Computed values

Formula  Space group  System  Functional  Result  experiment
Ba2ZrHfO6  P4/mmm  -  PBEsol  calculated density 7.363 g/cm3; average nearest-neighbour interatomic distance 2.249 Å; lattice parameter a 5.889 Å; lattice constant c 4.164 Å; average Hf-site bond length (6 nearest neighbors) 2.075 Å  -
ilmenite-type sodium metaniobate  R-3  -  PBEsol  calculated density 4.269 g/cm3; average nearest-neighbour interatomic distance 1.976 Å; lattice parameter a 5.320 Å; lattice constant c 15.60 Å; d_min(Nb–any atom) 1.881 Å  a = 5.335, c = 15.611 Å (diffraction); NaNbO3 (orthorhombic, Pbcm): density = 4.55 g/cm³
bixbyite gallium sesquioxide  -  -  r2SCAN  calculated density 6.220 g/cm3; average nearest-neighbour interatomic distance 1.943 Å; lattice parameter a 9.286 Å; average Ga-site bond length (6 nearest neighbors) 2.002 Å  Ga2O3 (Ia-3): a = 9.255 Å (film, X-ray diffraction); Ga2O3 (α (corundum), R-3c): density = 6.4762 g/cm³ (297 K, X-ray density)
nickel (Ni)  -  -  PBE  calculated density 8.941 g/cm3; average nearest-neighbour interatomic distance 2.489 Å; lattice parameter a 3.520 Å; average Ni-site bond length (12 nearest neighbors) 2.489 Å  density = 8.9 g/cm³ (cubic, 293 K), a = 3.52 Å (cubic, 300 K)
Pb2FeI6  Fm-3m  -  LDA  calculated density 7.480 g/cm3; average nearest-neighbour interatomic distance 2.757 Å; lattice parameter a 10.30 Å; average Pb-site bond length (12 nearest neighbors) 3.643 Å  -
BGaN4Y2  Pm  -  PBEsol  calculated density 5.570 g/cm3; average nearest-neighbour interatomic distance 1.817 Å; lattice parameter a 4.882 Å; unit cell dimension b 3.283 Å; lattice constant c 5.853 Å; lattice angle β of the conventional cell 92.41 deg  -
GaIn2PAs2  I-4m2  -  PBE  calculated density 5.004 g/cm3; average nearest-neighbour interatomic distance 2.551 Å; lattice parameter a 4.211 Å; lattice constant c 17.97 Å; average In-site bond length (4 nearest neighbors) 2.618 Å  -
Ge3Pb2Si  Cm  -  r2SCAN  calculated density 6.583 g/cm3; average nearest-neighbour interatomic distance 2.510 Å; lattice parameter a 14.11 Å; unit cell dimension b 4.275 Å; lattice constant c 6.108 Å; lattice angle β of the conventional cell 115.2 deg  -
Ba2NiS6W  Fm-3m  -  PBEsol  calculated density 5.715 g/cm3; average nearest-neighbour interatomic distance 2.524 Å; lattice parameter a 9.378 Å; average S-site bond length (2 nearest neighbors) 2.344 Å  -
Ca3MgO4  P4/mmm  -  PBEsol  calculated density 3.419 g/cm3; average nearest-neighbour interatomic distance 2.233 Å; lattice parameter a 3.308 Å; lattice constant c 9.259 Å; average Mg-site bond length (6 nearest neighbors) 2.283 Å  -
CaLiTl2  F-43m  -  PBEsol  calculated density 7.622 g/cm3; average nearest-neighbour interatomic distance 3.183 Å; lattice parameter a 7.351 Å; average Tl-site bond length (8 nearest neighbors) 3.183 Å  -
BaPb3  Pm-3m  -  PBEsol  calculated density 9.945 g/cm3; average nearest-neighbour interatomic distance 3.552 Å; lattice parameter a 5.023 Å; average Ba-site bond length (12 nearest neighbors) 3.552 Å  BaPb3 (Mg3In type, R-3m): density = 9.62 g/cm³ (single crystal, X-ray density, single-crystal X-ray diffraction)
AlAs4GaIn2  P3m1  -  PBEsol  calculated density 5.104 g/cm3; average nearest-neighbour interatomic distance 2.504 Å; lattice parameter a 4.146 Å; lattice constant c 13.68 Å; average As-site bond length (4 nearest neighbors) 2.549 Å  -
BiGaPd4Y4  P4/m  -  PBE  calculated density 7.909 g/cm3; average nearest-neighbour interatomic distance 2.847 Å  -
O3PbTa  Pm-3m  -  PBE  calculated density 10.63 g/cm3; average nearest-neighbour interatomic distance 2.211 Å; lattice parameter a 4.084 Å; average Pb-site bond length (12 nearest neighbors) 2.888 Å  -
S8Ta4W  P-3m1  -  PBE+D3(BJ)  calculated density 8.661 g/cm3; average nearest-neighbour interatomic distance 2.461 Å; lattice parameter a 3.276 Å; lattice constant c 24.01 Å; average W-site bond length (6 nearest neighbors) 2.474 Å  -
Ge2Si2TaV  C2  -  PBEsol  calculated density 8.354 g/cm3; average nearest-neighbour interatomic distance 2.544 Å; lattice parameter a 4.744 Å; unit cell dimension b 8.408 Å; lattice constant c 4.922 Å; lattice angle β of the conventional cell 118.7 deg  -
EuGaO3  C2/m  -  PBEsol  calculated density 6.521 g/cm3; average nearest-neighbour interatomic distance 1.975 Å; lattice parameter a 12.90 Å; unit cell dimension b 3.667 Å; lattice constant c 5.814 Å; lattice angle β of the conventional cell 93.07 deg  -
Ni4Cu3Al7  P3m1  -  PBEsol  calculated density 5.508 g/cm3; average nearest-neighbour interatomic distance 2.520 Å; lattice parameter a 2.688 Å; lattice constant c 29.60 Å; mean first-shell distance at the Al site 2.729 Å  -
Si11Sn5  Pm  -  r2SCAN  calculated density 3.871 g/cm3; average nearest-neighbour interatomic distance 2.438 Å; lattice parameter a 7.090 Å; unit cell dimension b 4.059 Å; lattice constant c 13.46 Å; lattice angle β of the conventional cell 90.58 deg  -
H3KMn  Pm-3m  -  PBEsol  calculated density 2.933 g/cm3; average nearest-neighbour interatomic distance 2.058 Å; lattice parameter a 3.802 Å; average Mn-site bond length (6 nearest neighbors) 1.901 Å  -
rock-salt rubidium fluoride  Fm-3m  (110) plane strained biaxially by -1%  PBE  calculated density 3.707 g/cm3; average nearest-neighbour interatomic distance 2.843 Å; min. Rb–1NN distance 2.843 Å; longest Rb–X distance (X = first-shell neighbor) 2.869 Å; ε⊥ (normal to the (110) plane) 0.812 %  unstrained RbF (NaCl structure, Fm-3m): density = 3.8665 g/cm³
Mo3S8Sn  P-6m2  -  PBE+D3(BJ)  calculated density 5.004 g/cm3; average nearest-neighbour interatomic distance 2.447 Å; lattice parameter a 3.258 Å; lattice constant c 23.93 Å; average Sn-site bond length (6 nearest neighbors) 2.512 Å  -
B1 zirconium(III) nitride  -  -  r2SCAN  calculated density 7.238 g/cm3; average nearest-neighbour interatomic distance 2.294 Å; lattice parameter a 4.588 Å; average Zr-site bond length (6 nearest neighbors) 2.294 Å  density = 7.09 g/cm³ (cubic, 298 K), a = 4.56 Å (NaCl type)
AuPd  Imma  -  r2SCAN  calculated density 15.54 g/cm3; average nearest-neighbour interatomic distance 2.838 Å; lattice parameter a 5.695 Å; unit cell dimension b 8.026 Å; lattice constant c 5.676 Å  -
GeS4Sb2  R-3m  -  rev-vdW-DF2  calculated density 4.718 g/cm3; average nearest-neighbour interatomic distance 2.550 Å; lattice parameter a 3.484 Å; lattice constant c 44.65 Å; d_min(Ge–any atom) 2.446 Å  -
Ce2CoO6Zr  Fm-3m  -  PBE  calculated density 6.945 g/cm3; average nearest-neighbour interatomic distance 2.116 Å; lattice parameter a 7.955 Å; average Ce-site bond length (12 nearest neighbors) 2.813 Å  -
zinc-blende aluminum monophosphide  -  -  PBEsol  calculated density 2.350 g/cm3; average nearest-neighbour interatomic distance 2.369 Å; lattice parameter a 5.471 Å; average Al-site bond length (4 nearest neighbors) 2.369 Å  density = 2.4 g/cm³ (cubic, 300 K), a = 5.451 Å (sphalerite, 298 K)
dilithium disulfide (LiS)  P63/mmc  -  PBEsol  calculated density 2.048 g/cm3; average nearest-neighbour interatomic distance 2.355 Å; lattice parameter a 3.938 Å; lattice constant c 9.421 Å; average Li-site bond length (6 nearest neighbors) 2.562 Å  -
CdFHO  P63mc  -  PBE  calculated density 4.759 g/cm3; average nearest-neighbour interatomic distance 1.652 Å; lattice parameter a 3.574 Å; average F-site bond length (6 nearest neighbors) 2.496 Å  -
AlN2Y  R3m  -  PBEsol  calculated density 4.252 g/cm3; average nearest-neighbour interatomic distance 1.989 Å; lattice parameter a 3.378 Å; lattice constant c 17.06 Å; average Y-site bond length (4 nearest neighbors) 2.194 Å  -
BiCa4OSb  I4mm  -  PBEsol  calculated density 4.744 g/cm3; average nearest-neighbour interatomic distance 2.684 Å; lattice parameter a 4.658 Å; lattice constant c 16.36 Å; average Bi-site bond length (9 nearest neighbors) 3.308 Å  -